DFT results

[evGW0@r2SCAN] CaMgBiBr (space group R-3m, No. 166): computed direct band gap = 2.303 eV
[DD-r2SCANH] La3O4Br (space group P4/mmm): computed direct band gap = 5.173 eV
[DFT-PBEsol] YNiB2 (space group Amm2, No. 38), uniaxial strain ∥ [100]: +2.25% (remark: without LO-TO splitting): ω_max(Γ) = 1009 cm^-1
[DFT-r2SCAN] Rb2AsOF5 (space group I4mm, No. 107), biaxially strained by -0.5% in the (110) plane: strain component in the direction normal to (110) = 0.508 %
[DFT (LDA)] chalcopyrite ZnSnAs2 (space group I-42d, No. 122), biaxially strained by -1% in the (001) plane (remark: without LO-TO splitting): ω_max(Γ) = 257 cm^-1
[DFT (LDA)] KMgBi (space group P4/nmm, No. 129), at p = 2 GPa: frequency of the lowest Γ-point optical mode (negative values denote imaginary frequencies) = 56.54 cm^-1
[DFT-PBEsol] RhNi2Al3 (space group P4/mmm, No. 123) (remark: without LO-TO splitting): ω_max(Γ) = 377 cm^-1
[DFT-r2SCAN] HgMgSe2 (space group Pmc21), +1.2% biaxial strain in the (001) plane: frequency of the lowest Γ-point optical mode (negative values denote imaginary frequencies) = 21.44 cm^-1
[DFT-PBEsol] Cd6Zn2Se5Te3 (space group P3m1, No. 156): VRH shear modulus G = 15.58 GPa, Hill-averaged Young's modulus = 42.23 GPa, elastic constant C11 = 68.95 GPa, elastic constant C12 = 39.49 GPa, elastic constant C13 = 34.22 GPa, elastic constant C33 = 86.16 GPa
[DFT-PBEsol] BaWS4 (space group I41/a, No. 88) (remark: without LO-TO splitting): ω_max(Γ) = 479 cm^-1
[BEEF-vdW] Al2GaPO7 (space group Cm, No. 8): computed band gap = 4.5 eV
[DFT-PBEsol] In3Au4Zn (space group P4/mmm, No. 123): electronic density of states near the Fermi level (within about 0.2 eV) = 0.393 states/eV per atom
[DD-r2SCANH] HgPbF6 (space group R-3, No. 148): computed band gap = 5.2 eV
[DFT-HSE06] BeZn3Te4 (space group P-4m2, No. 115), biaxially strained by -1.2% in the (100) plane: computed band gap = 2.6 eV
[GAM] MgZn4SSe4 (space group R3m): E_f = -0.6 eV/atom
[DFT-r2SCAN] ScAlO3 perovskite (space group Pnma, No. 62): cell volume per atom = 9 A^3/atom; vs lab value: volume 9.30 Å³/atom (293 K, diffraction)
[DFT-PBEsol] FrRuCl4F2 (space group P-1, No. 2) (remark: not the ground state; doubtful): lattice parameter along the a axis = 5.783 angstrom, cell parameter along the b axis = 6.227 angstrom
[DFT-r2SCAN] MgTaNi2 (space group P4/mmm, No. 123): E_f = -0.2 eV/atom
[r2SCAN+rVV10] Mg3Au2Cu (space group Cmmm, No. 65): E_f = -0.4 eV/atom
[DFT-PBEsol] MgCoO2 (space group P4/mmm, No. 123) (remark: not the ground state): E_f = -1.6 eV/atom
[optB86b-vdW] Ba2Au (space group P-3m1): E_f = -0.5 eV/atom
[DFT-r2SCAN] YSbO3 (space group R3m, No. 160), at p = 1.5 GPa: static k value = 8
[DFT-r2SCAN] HfAu3 (space group R-3m): cell volume per atom = 18 A^3/atom
[DFT-r2SCAN] MoW2N3 (space group Cm, No. 8): calculated density = 13.77 g/cm3, average nearest-neighbor distance = 2.155 angstrom, lattice parameter along the a axis = 7.567 angstrom, cell parameter along the b axis = 2.858 angstrom, length of lattice vector c = 5.735 angstrom, conventional unit cell angle β = 100.5 deg